Simulation summary

| Formula | Space group | Theory | Result | experiment |
|---|---|---|---|---|
| Hg2GeTe4 | I-42m, tetragonal | r²SCAN+rVV10 | compression modulus 28 GPa | - |
| Li2CdSiS4 | Pna21, orthorhombic | HSEsol | calculated smallest valence-to-conduction band separation at the same k-point 4.13 eV; calculated density 2.88 g cm⁻³; ΔE vs. competing phases -31 meV/atom | Li2CdSiS4 (Pmn21): band gap = 3.76 eV; Li2CdSiS4 (orthorhombic, Pmn21): density = 2.88 g/cm³ (X-ray density) |
| CoRuSbO6 | P42nm, tetragonal | r²SCAN+U | calculated density 6.39 g cm⁻³ | - |
| Ti2HgCBi2 | P63/mmc, hexagonal | DFT (r2SCAN) | modulus of rigidity 18 GPa; Young modulus 47 GPa | - |